PET-OMAD-S (machine-learned potential) run on A15 trivanadium silicide finished: volume = 12.5 Å³/atom; vs expt.: volume = 13.03 Å³/atom (diffraction)
r2SCAN+SOC run on BaSrO2 (P-6m2), 1 + 1 superlattice finished: volume = 18.7 Å³/atom
PET-OMat-S (machine-learned potential) run on CoWTaTi (No. 216) finished: volume = 15.2 Å³/atom
PBEsol run on Ru2HgP (No. 63) finished: volume = 15.2 Å³/atom
HSE06 run on Y2SeSF2 (P2/c), 2 + 2 superlattice finished: volume = 20.4 Å³/atom
HSE06 run on SnPbTe2 (No. 160) finished: volume = 34.9 Å³/atom
PET-OMat-S (machine-learned potential) run on CdHf2C (No. 63) finished: volume = 17.1 Å³/atom
HSE06 run on IrNbSi (No. 216) finished: volume = 17.1 Å³/atom; vs expt.: IrNbSi (Pnma): volume = 14.76 Å³/atom (diffraction)
r2SCAN run on TiSnS4 (P-4m2), 2 + 2 superlattice finished: volume = 21.8 Å³/atom
r2SCAN run on Rh2MoTa (No. 123), 2 + 2 superlattice finished: volume = 15.1 Å³/atom
SevenNet-0 (machine-learned potential) run on MnZnMo2O8 (P-1), 2 + 2 superlattice finished: volume = 11.7 Å³/atom
PET-OMat-S (machine-learned potential) run on PdCo2Zr2 (No. 71) finished: volume = 16.1 Å³/atom
PET-OMAD-S (machine-learned potential) run on Cu2C2N2SeS (No. 7), 2 + 2 superlattice finished: volume = 17.8 Å³/atom
HSEsol run on GaInCd2Ag2 (No. 6) finished: volume = 19.4 Å³/atom
PET-MAD-S 1.6 (machine-learned potential) run on Sr2Mg4CuAu (C2/m), 2 + 2 superlattice finished: volume = 25.7 Å³/atom
r2SCAN run on In2ZnGeAs4 (No. 121) finished: volume = 25.5 Å³/atom
CAM-B3LYP run on CdAs2 (I4122) finished: volume = 25.8 Å³/atom
r2SCAN run on ScYN2 (No. 123), 1 + 1 superlattice finished: volume = 13.2 Å³/atom
r2SCAN run on Pd4Si (No. 65) finished: volume = 15.2 Å³/atom
SevenNet-0 (machine-learned potential) run on In4RhCo (No. 47), 2 + 2 superlattice finished: volume = 20.7 Å³/atom
r2SCAN+D3(BJ) run on Zr2TeSeS2 (No. 6), 1 + 1 superlattice finished: volume = 25.9 Å³/atom
r2SCAN run on full-Heusler Ru2VSi (remark: not the ground state) finished: volume = 12.9 Å³/atom
vdW-DF3-opt2 run on Zn3Pt (No. 139) finished: volume = 14.0 Å³/atom
MACE-MPA-0 (machine-learned potential) run on Nb2SiB (No. 194) finished: volume = 14.5 Å³/atom
rMS-RPBEl run on Sr2LiCuP2 (Pmm2), 2 + 2 superlattice finished: volume = 22.2 Å³/atom
r2SCAN run on PdPtGe (No. 129) finished: volume = 15.9 Å³/atom
PBEsol run on NiCoSi2 (No. 11), 1 + 1 superlattice finished: volume = 11.6 Å³/atom
LDA run on FeCu3Se2S2 (No. 111), 2 + 2 superlattice finished: volume = 18.2 Å³/atom
PET-OMAD-S (machine-learned potential) run on CuLiGeSe3 (No. 1), 2 + 2 superlattice finished: volume = 21.9 Å³/atom
SevenNet-l3i5 (machine-learned potential) run on modified-fluorite ruthenium(IV) oxide finished: volume = 9.8 Å³/atom; vs expt.: RuO2 (P42/mnm): volume = 10.46 Å³/atom (diffraction)